[WC] NiMo₃V₄ in P4/mmm: net magnetization = 0.0 μB per atom
[GGA-PBEsol] PdK₂F₆ in Fm3̄m: volume per atom = 16 Å³/atom; vs expt.: PdK2F6 (P-3m1): volume = 14.68 Å³/atom (diffraction)
[DFT-LDA] Al₂CoIr in P4/mmm, +3% (001) biaxial strain, out-of-plane dimension fixed: N(E) within ~0.2 eV of EF = 0.441 states/eV per atom, average vF = 3.017 10⁵ m/s, maximum local spin moment = 0.001 μ_B, spin polarization P close to the Fermi level = 3.48 %
[DFT-LDA] C₃₂H₃₀O₈S₂ in P1̄, under 0.5 GPa: direction-averaged hole mass mh (harmonic mean) = 4.966 m0
[MS-B86bl] ordered Pt₂AgIn₀.₅Ga₀.₅ in P4/mmm: N(E) within ~0.4 eV of EF = 0.284 states/eV per atom
[LAK] BiBa₄Te₂I in I4/mmm (remark: doubtful): electron effective mass m* = 0.36 m0
[MGGAC] Bi2S3 in P31c, +1.6% biaxial strain in the (0001) plane: theoretical minimum direct band gap = 1.843 eV; vs expt.: Bi2S3 (Pnma): smallest direct gap = 1.7 eV (electrodeposited film)
[GGA-PBEsol] AgScBa₂O₄ in P4/mmm (remark: without LO-TO splitting): ω_max(Γ) = 620 cm-1
[r²SCAN+D3(BJ)] C₁₀H₆O₆ in C2/c, under 6 GPa (remark: doubtful): shortest bond length from O to its first coordination sphere = 1.022 angstrom
[HSE06 hybrid DFT] Ti₅Cu₆W in Cmmm: enthalpy of formation = 0.1 eV atom⁻¹
[r2SCAN meta-GGA] In₆AgZnAu₄Y₄Sr₂ in Imm2, at the lattice parameters of Ca₂Y₄Au₄ZnAgIn₆: theoretical bandgap energy = 0.0 eV
[r²SCAN0] GaAgSe₂ in P4̄m2: volume per atom = 25 Å³/atom; vs expt.: GaAgSe2 (I-42d): volume = 24.26 Å³/atom (diffraction)
[PET-OMat-S (machine-learned potential)] InNi₄Sc in F4̄3m: volume per atom = 14 Å³/atom
[SevenNet-l3i5 (machine-learned potential)] SbAuF6 in Fm-3m (remark: without LO-TO splitting): ω_max(Γ) = 569 cm-1
[PBEsol+DMFT] Sr3Mn2O5 in Cmmm: maximum dynamically screened moment of a d shell in the paramagnetic state = 4.648 μ_B, maximum short-time (τ = 0) d-shell moment = 4.687 μ_B
[r²SCAN+rVV10] Rh₈Ge in I4/mmm, -3% (110) biaxial strain: theoretical bandgap energy = 0.0 eV
[vdW-DF-cx] TiIr in P4/mmm, -2.4% uniaxial strain along [001]: N(E) within ~0.2 eV of EF = 0.978 states/eV per atom, average vF = 4.148 10⁵ m/s, uniaxial normal stress (compression negative) = -4.960 GPa
[r2SCAN meta-GGA] SnGe2STe2 in Imm2: enthalpy of formation = -0.1 eV atom⁻¹
[GGA-PBEsol] orthorhombic PbCsBr₃ in Pnma: theoretical bandgap energy = 2.8 eV
[vdW-DF3-opt1] Ta₃TiCN₃ in P3m1: N(E) within ~0.2 eV of EF = 0.418 states/eV per atom
[optB86b-vdW] SrIr2P2 in I4/mmm, +3% uniaxial strain along [110]: volume per atom = 19 Å³/atom
[rSCAN] ZrHf₂Pb₂O₈ in C2/m: direction-averaged hole mass mh (harmonic mean) = 0.772 m0, median of the optical transition energies = 7.478 eV
[DFT-LDA] Fe₇Si in I4/mmm: net magnetization = 1.5 μB per atom
[r2SCAN meta-GGA] Bi₉Cd₄Sr₉ in Pbam, +1% (010) biaxial strain: largest Cd–ligand distance in the first coordination shell = 3.816 angstrom, strain component in the direction normal to (010) = -0.785 %